Computed values

## trigonal Cu₃PtTe₂I₃ [P3m1]
HSE06 results
theoretical direct band gap: 1.02 eV

## Ag3SbTe3 [Cc]
r2SCAN+rVV10 results
magnetic moment per atom: 0.00 μB/atom

## Fe2CrO4 [Imma]
r2SCAN results
density: 5.18 g cm⁻³
E_hull (compound itself excluded from the hull): 12 meV per atom
cohesive energy: 5.34 eV per atom
D(E_F): 0.41 per eV per atom

## rhombohedral Ti₂P₃ [R-3m]
a learned potential, on a structure that the potential relaxed and DFT didn't results
MLIP-relaxed volume (no DFT relaxation): 15.25 Å^3/atom
MLIP formation energy (MLIP-relaxed structure, no DFT relaxation): -0.820 eV per atom
ΔE_MLIP vs. competing phases (MLIP-relaxed, not DFT-relaxed): 176 meV per atom

## monoclinic SrCo(TeO₃)₂ [P2₁]
r2SCAN+U results
V/N: 15.1 Å^3/atom

## orthorhombic BiPtTeCl [Pca2₁]
r2SCAN+rVV10 results
density: 8.94 g cm⁻³
E_hull (compound itself excluded from the hull): 146 meV per atom
cohesive energy: 3.63 eV per atom

## HgAsO3 [P-31m]
r2SCAN+rVV10 results
modulus of elasticity in shear: 24 GPa
Young's modulus: 66 GPa

## monoclinic Na₂MgSiO₄ [Pc]
HSE06 results
theoretical direct band gap: 5.75 eV

## tetragonal Sm₂MgO₂Se₂ [P4₂/nmc]
PBE results
remark: 4f moments left out
magnetic moment per atom: 0.00 μB/atom

## YbPdGa2 [Cmcm]
r2SCAN results
V/N: 18.3 Å^3/atom

## orthorhombic IrCdIn₂ [Cmcm]
r2SCAN results
V/N: 20.6 Å^3/atom

## alpha-UO₃ [P-3m1]
r2SCAN+rVV10 results
magnetic moment per atom: 0.00 μB/atom

## hexagonal Li₂Fe₃Ni₉Si₄P₃ [P-6]
r2SCAN results
V/N: 11.9 Å^3/atom

## monoclinic RbAuZrTe₃ [P2₁/m]
r2SCAN+rVV10 results
magnetic moment per atom: 0.00 μB/atom

## orthorhombic Lu₂MgTiO₆ [Pmc2₁]
r2SCANh results
magnetic moment per atom: 0.00 μB/atom

## cubic ZnMn₂Se₄ [Fd-3m], transition: Curie
PBE linear response, mean field results
linear-response mean-field estimate of the Curie point: 302 K

## monoclinic Li₂TiO₃ [C2/c]
r2SCAN results
modulus of elasticity in shear: 98.3 GPa
Young's modulus: 237 GPa

## tetragonal HgV₄O₈ [I4/m]
r2SCAN results
density: 6.05 g cm⁻³
E_hull (compound itself excluded from the hull): 55 meV per atom
cohesive energy: 5.60 eV per atom
D(E_F): 0.25 per eV per atom

## triclinic (H₃PO)(PI₃) [P1]
HSE06 results
theoretical band-gap energy: 2.54 eV

## LiAsO3 [Fddd]
r2SCAN results
V/N: 9.6 Å^3/atom
expt.: LiAsO3 (R-3): volume = 9.48 Å³/atom (diffraction)

## tetragonal BaFeCu₅P₂ [P4/mmm]
r2SCAN+rVV10 results
density: 6.58 g cm⁻³
E_hull (compound itself excluded from the hull): 55 meV per atom
cohesive energy: 4.24 eV per atom
D(E_F): 0.22 per eV per atom

## orthorhombic CsBiTa₂O₇ [Amm2]
DD-r2SCANH with spin-orbit coupling results
lowest direct band-to-band transition energy minus band gap in DD-r2SCANH: 0.17 eV

## MnSbF8 [P-1]
r2SCAN results
density: 4.06 g cm⁻³
E_hull (compound itself excluded from the hull): 30 meV per atom
cohesive energy: 3.83 eV per atom

## cubic CdTc₂O₄ [Fd-3m]
r2SCAN results
formation energy from the elements: -1.22 eV per atom